Simulation summary

Compound, Space group, Functional, Volume [Å³ per atom], measured
intermetallic LiAgAl₂, P4/mmm, r²SCAN, 16, -
tantalum rhodium hydride (Ta₁₀Rh₅H₄), P4₂/mnm, r2SCAN+rVV10, 13, -
BaPoO3, Pnma, r2SCAN+rVV10, 17, -
LuCdCBr, P3̄m1, r2SCAN+D4, 20, -
palladium aluminum silicide (Pd₄Al₃Si), R3, r²SCAN, 14, -
potassium palladium phosphide (KPd₃P₄), P6/mmm, r²SCAN, 22, -
sodium platinum sulfide (Na₂PtS₂), Cmc2₁, HSE06, 20, -
PbTe, Pm-3m, r2SCAN+rVV10, 31, PbTe (Fm-3m): volume = 33.60 Å³/atom (diffraction)